{"compound": "CrSi2", "space_group": "Fm-3m", "method": "PBEsol", "V/N [Å³/atom]": 14.6, "observed": "CrSi2 (P6422): volume 12.02 Å³/atom (diffraction)"}
{"compound": "InGa2AlSe6", "space_group": "R3", "system": "-1% uniaxial strain along [0001]", "method": "PBEsol", "remark": "doubtful: the k-mesh, or the interpolation on it, may be too coarse", "density of electronic states g(E) within roughly 0.2 eV on either side of the Fermi level [states/eV per atom]": 0.012}
{"compound": "CuIn3", "space_group": "R-3m", "method": "SevenNet-l3i5 (machine-learned potential)", "V/N [Å³/atom]": 22.8}
{"compound": "Sr₂ZrPbO₆", "space_group": "#38", "method": "r²SCAN", "V/N [Å³/atom]": 14.8}
{"compound": "Li4NCl", "space_group": "R-3m", "system": "-3% biaxial strain in the (0001) plane", "method": "WC", "electron effective mass [mₑ]": 0.41}
{"compound": "MnSe (manganese selenide)", "space_group": "#194", "system": "+1.5% biaxial strain in the (10-10) plane", "method": "MACE-MPA-0 (machine-learned potential)", "strain-induced change in total energy [meV atom⁻¹]": 2.639, "average in-plane normal stress (+ tensile, − compressive) [GPa]": 1.391}
{"compound": "Al₂PAs", "space_group": "#160", "method": "PBEsol", "wavenumber of the lowest-lying optical phonon at the Brillouin zone centre (negative if imaginary) [cm⁻¹]": 85.23, "mean electronic dielectric constant ε∞": 8.903}
{"compound": "W3MoS8", "space_group": "Imm2", "system": "+2% uniaxial strain along [100], other dimensions held", "method": "GFN1-xTB (tight binding)", "remark": "doubtful", "hole eff. mass (directional harmonic avg.) [mₑ]": 0.998}
{"compound": "In2GaAlAs4", "space_group": "Cm", "method": "PBEsol", "calculated direct gap Eg,dir [eV]": 0.194}
{"compound": "WTiO₄", "space_group": "#31", "system": "at 2 GPa", "method": "vdW-DF-cx", "density of electronic states g(E) within roughly 0.4 eV on either side of the Fermi level [states/eV per atom]": 0.414}
{"compound": "SnPt₂S₆", "space_group": "#162", "system": "+2% biaxial strain in the (0001) plane, other dimensions held", "method": "SevenNet-l3i5+D3(BJ) (machine-learned potential)", "strain-induced change in total energy [meV atom⁻¹]": 8.102, "average in-plane normal stress (+ tensile, − compressive) [GPa]": 3.147}
{"compound": "Pb₃Tl₂O₅F₂", "space_group": "#139", "method": "HSE06", "calculated band-gap energy [eV]": 1.37}
{"compound": "WGeSi", "space_group": "#8", "system": "+1% uniaxial strain along [010]", "method": "AM05", "density of electronic states g(E) within roughly 0.2 eV on either side of the Fermi level [states/eV per atom]": 0.141}
{"compound": "Co₄In₃Al₇", "space_group": "#194", "method": "PBE", "E_form [eV/atom]": -0.26}
{"compound": "Ni₄Pt₂Si₃", "space_group": "#38", "system": "+0.5% uniaxial strain along [010]", "method": "PBE", "a-axis length [angstrom]": 3.303, "b [angstrom]": 11.12, "cell length c [angstrom]": 6.261, "crystal density [g/cm³]": 10.24, "⟨dNN⟩ [angstrom]": 2.341, "shortest bond length from Pt to its first coordination sphere [angstrom]": 2.353}
{"compound": "alpha-arsenic", "method": "PBE+D3(BJ)", "Voigt–Reuss–Hill shear modulus [GPa]": 44.67, "polycrystalline Young's modulus (Hill) [GPa]": 106.2, "relative total energy (Cmce phase taken as zero) [meV atom⁻¹]": -44.67, "Poisson's ratio (Voigt–Reuss–Hill average)": 0.189, "observed": "Young's modulus 75.8 GPa"}